Task: estimate the DFT (r2SCAN) result for Y3WC3 [Cmcm].
Answer: average Y Bader charge 1.78 e, average W Bader charge 0.63 e and average C Bader charge -1.99 e

Task: estimate the r²SCAN+rVV10 result for Cs2YGaI6 [Fm-3m].
Answer: enthalpy of formation -1.43 eV atom⁻¹

Task: estimate the DFT (r2SCAN) result for Pt<sub>6</sub>MnNb [P4/mmm, no. 123].
Answer: interband contribution to ε<sub>2</sub> at 3 eV 25 and interband contribution to ε<sub>2</sub> at 5 eV 7.2

Task: estimate the DFT (r2SCAN) result for RhFeCo<sub>2</sub>Se<sub>6</sub> [R3, no. 146].
Answer: maximum ρλ over the transport axes 60.2 ×10⁻¹⁶ Ω m² and degree of transport spin polarisation -33 %

Task: estimate the DFT (r2SCAN) result for RhPd<sub>3</sub>Te<sub>6</sub> [R3, no. 146].
Answer: maximum ρλ over the transport axes 20.2 ×10⁻¹⁶ Ω m²

Q: What does DFT (r2SCAN) give for SnZn<sub>2</sub>Rh<sub>4</sub>Fe [P4/mmm, no. 123]?
A: The L* is 79, the CIELAB red-green coordinate a* is 1, the CIELAB b* is -3 and the chroma in the CIE L*a*b* colour space is 3.

Task: estimate the DFT (r2SCAN) result for Nb4InC2O [P-6m2].
Answer: O-site V<sub>zz</sub> 0.53 ×10²¹ V/m², η<sub>Q</sub>(O) 0.00, size of the O NMR quadrupolar coupling C<sub>Q</sub> 0.327 MHz and highest NQR transition frequency for O 0.098 MHz

Q: What does DFT (r2SCAN) give for Sn<sub>4</sub>Mn<sub>6</sub>YGe<sub>2</sub> [P6/mmm, no. 191]?
A: The largest on-site spin moment (sphere-integrated) is 3.49 μ_B and the min E(other magnetic orders) − min E(altermagnetic orders) is -75 meV per magnetic atom.
Measurements on it find an ordered moment of 2.19 μB (hexagonal, Ge on 2c, single crystal, for Mn, 1.5 K, single-crystal neutron diffraction).

Task: estimate the DFT (r2SCAN) result for Zn<sub>16</sub>Cu<sub>7</sub>Zr<sub>6</sub> [Fm-3m, no. 225].
Answer: Zr 4d projected DOS at the Fermi level (states/eV per Zr atom) 1.25, Cu 3d projected DOS at the Fermi level (states/eV per Cu atom) 0.078 and Zn 3d projected DOS at the Fermi level (states/eV per Zn atom) 0.014

Q: What does DFT (r2SCAN) give for TlK<sub>2</sub>Rb<sub>3</sub>F<sub>6</sub> [C2/m, no. 12]?
A: The average Bader volume per Rb atom is 25.6 Å3, the average Bader volume per K atom is 20.1 Å3, the average Bader volume per Tl atom is 29.3 Å3 and the average Bader volume per F atom is 17.7 Å3.

Q: What does DFT (r2SCAN) give for AgCaSr [Cmcm, no. 63]?
A: The bulk modulus B is 24 GPa.

Q: What does DFT (r2SCAN) give for Al<sub>3</sub>RhRu<sub>2</sub>Sc<sub>3</sub> [P-62m, no. 189]?
A: The unscreened Drude plasma energy is 3.21 eV, the lowest bare plasma energy over all polarisations is 2.97 eV, the lowest plasmon frequency is 14.86 eV, the plasmonic quality factor −ε<sub>1</sub>/ε<sub>2</sub> at 633 nm is 0.09, the solar absorptance α<sub>s</sub> (opaque) is 36 % and the fraction of daylight transmitted by a 10-nm-thick film is 17 %.

Q: What does DFT (r2SCAN) give for SnRh<sub>2</sub>Mg<sub>4</sub>Ge [P-6m2, no. 187]?
A: The maximum ρλ over the transport axes is 62.2 ×10⁻¹⁶ Ω m².

Q: What does DFT (r2SCAN) give for CuCa [Cmcm, no. 63]?
A: The average Bader volume per Ca atom is 16.3 Å3 and the average Bader volume per Cu atom is 30.9 Å3.

Q: What does DFT (r2SCAN) give for Rh<sub>2</sub>MgSi<sub>2</sub> [I4/mmm, no. 139]?
A: The volume-specific absorption cross-section σ<sub>abs</sub>/V of a small sphere in H₂O (400–700 nm) is 18 μm²/μm³ and the volume-specific absorption cross-section σ<sub>abs</sub>/V of a small sphere in H₂O (700–1350 nm) is 6.5 μm²/μm³.

Q: What does r²SCAN+rVV10 shifted to the HSE06 gap give for AlYSr<sub>2</sub>Te<sub>5</sub> [Cmc2<sub>1</sub>, no. 36]?
A: The refractive index n<sub>a</sub> at 589 nm is 3.00, the index of refraction for b-polarized light (589 nm) is 2.88 and the index of refraction for c-polarized light (589 nm) is 3.05.

Q: What does r²SCAN+rVV10 give for ZnSbN [Cm, no. 8]?
A: The elastic stiffness C46 is 0.7 GPa.

Task: estimate the DFT (r2SCAN) result for NiLa<sub>3</sub> [Pnma, no. 62].
Answer: average La Bader charge 0.56 e and average Ni Bader charge -1.67 e

Task: estimate the r²SCAN+rVV10 shifted to the HSE06 gap result for SbSiSe<sub>3</sub> [R-3, no. 148].
Answer: ordinary refractive index at 589 nm 4.78 and index of refraction for c-polarized light (589 nm) 3.67

Task: estimate the DFT (r2SCAN) result for Pd<sub>2</sub>RhZr [P4/mmm, no. 123].
Answer: unscreened Drude plasma energy 4.42 eV, lowest bare plasma energy over all polarisations 4.16 eV, lowest plasmon frequency 9.33 eV, solar absorptance α<sub>s</sub> (opaque) 44 %, fraction of daylight transmitted by a 10-nm-thick film 10 % and spectral width of the hyperbolic regime 0.00 eV

Q: What does DFT (r2SCAN) give for Y<sub>8</sub>Si<sub>3</sub>PS<sub>4</sub> [R-3m, no. 166]?
A: The interband contribution to ε<sub>2</sub> at 3 eV is 8.0 and the interband contribution to ε<sub>2</sub> at 5 eV is 6.5.

Q: What does r²SCAN+rVV10 give for Sb<sub>2</sub>OF<sub>8</sub> [C2/m, no. 12]?
A: The F 2p electron count per atom (filled states) is 5.5 and the normalized first moment of the occupied F 2p projected density of states about the VBM is -3.16 eV.

Task: estimate the DFT (r2SCAN) result for InPd<sub>2</sub>Sr<sub>2</sub> [Fdd2, no. 43].
Answer: atomic volume 26.1 Å^3/atom
Measurements on InPd2Sr2 (C2/c) find a volume of 25.54 Å³/atom (diffraction).

Q: What does DFT (r2SCAN) give for Pd<sub>14</sub>FeTi [P4/mmm, no. 123]?
A: The volume magnetization μ<sub>0M</sub> is 0.26 T and the P(E<sub>F</sub>) is -34 %.